Q: What does DFT-r2SCAN give for Fe13Co2 (C2/m)?
A: The volume is 11.6 Å³/atom.

Task: estimate the DFT-r2SCAN result for Ba8Sr8Ca7MgMo8O48 (F-43m).
Answer: net magnetic moment 0.00 μB/atom

Task: estimate the r²SCAN+rVV10 result for AgZn3GaSe5 (P1).
Answer: bulk modulus 64 GPa

Task: estimate the r²SCAN+rVV10 result for the (310) face of Sc4C3 (I-43d) (remark: may be polar).
Answer: surface energy 2.17 J/m2

Experimentally, CoSb3 (Im-3) has a formation enthalpy of -67 kJ/mol (skutterudite).
Task: estimate the DFT-r2SCAN result for CoSb3 (cobalt triantimonide) (Im-3).
Answer: formation energy -0.14 eV/atom

Q: What does a Pourbaix diagram (r²SCAN, with tabulated energies of ions and oxides) give for Pt5Cu2Sn (Pbam) (pH: 7)?
A: The driving force to decompose in water at pH 7 and 1.23 V is 1.32 eV per atom, the share of its atoms other than O and H that dissolve or leave as gas at pH 7 and 1.23 V is 0.00 % and the volume of the solids with oxygen that it turns into at pH 7 and 1.23 V, over its own is 2.0.

Task: estimate the DFT-r2SCAN result for the (110) face of RbTlSe3 (Cmc21).
Answer: surface energy 0.20 J/m2

Q: What does DFT-r2SCAN give for GaAlSb2 (P-4m2)?
A: The density is 4.84 g/cm³, the energy above competing phases is 3 meV/atom and the cohesive energy is 3.13 eV/atom.

Measurements on Nd2Zr2O7 (Fd-3m) find a shear modulus of 86 GPa (powder) and a Young's modulus of 219 GPa (powder).
Q: What does r²SCAN+rVV10 give for pyrochlore neodymium zirconate?
A: The shear modulus is 95 GPa and the Young's modulus is 243 GPa.

Q: What does r²SCAN+U+rVV10 give for a neutral O vacancy in ZnMoO4 (P2/c)?
A: The energy of a vacancy of the most electronegative element is 4.04 eV and the change of the net moment by a vacancy is 2 μB.

Task: estimate the DFT-r2SCAN result for Y5Ir2In4 (Pbam).
Answer: density 8.05 g/cm³, energy above competing phases -5 meV/atom, cohesive energy 4.82 eV/atom and states at Fermi level 0.53 per eV per atom

Q: What does DFT-PBEsol give for Hf2AlN MAX phase?
A: The shear modulus is 116 GPa and the Young's modulus is 283 GPa.

Q: What does PBE0 give for pyrochlore holmium titanate (remark: without LO-TO splitting)?
A: The highest zone-center phonon frequency is 807 cm-1.

Task: estimate the DFT-HSE06 result for half-Heusler YPdSb (F-43m).
Answer: theoretical band gap 0.44 eV

Q: What does DFT-r2SCAN give for Nb7InGa24 (P4/mmm)?
A: The volume is 16.1 Å³/atom.

Task: estimate the DFT-r2SCAN result for the (105) surface of La3Co4Si4 (Immm).
Answer: work function 3.82 eV

Task: estimate the r²SCAN+rVV10 result for YB3O6 (yttrium metaborate) (C2/c).
Answer: volume 9.5 Å³/atom

Q: What does DFT-r2SCAN give for Sc4CP2 (Pbam)?
A: The volume is 17.9 Å³/atom.

Q: What does r²SCAN+rVV10 give for Tl2HgTe2 (Pbam)?
A: The shear modulus is 5 GPa and the Young's modulus is 14 GPa.

Task: estimate the r²SCANh result for Sr24VW7O48 (P-1).
Answer: formation energy -2.95 eV/atom

Experiment gives ZnGa2S4 (thiogallate, I-4) a density of 3.8 g/cm³.
Q: What does DFT-r2SCAN give for ZnGa2S4 (zinc thiogallate) (P-42m)?
A: The density is 3.81 g/cm³, the energy above competing phases is 9 meV/atom and the cohesive energy is 3.57 eV/atom.

Task: estimate the DFT-r2SCAN result for PbHgO2 (R-3m).
Answer: distance from the electrons' edge to the other spin's 0.00 eV, electrons' distance to the next band at their edge 2.10 eV, holes' least distance to the next band, among the states near their edge 1.56 eV, hole mass in the lightest direction 1.04 mₑ, hole mass in the heaviest direction 1.46 mₑ and distance from the holes' edge to the other spin's 0.00 eV

Task: estimate the DFT-r2SCAN result for CoAu2O5 (P-1).
Answer: bulk modulus 50 GPa

Q: What does r²SCAN+rVV10 give for YPS4 (yttrium thiophosphate) (I41/acd)?
A: The shear modulus is 26 GPa and the Young's modulus is 66 GPa.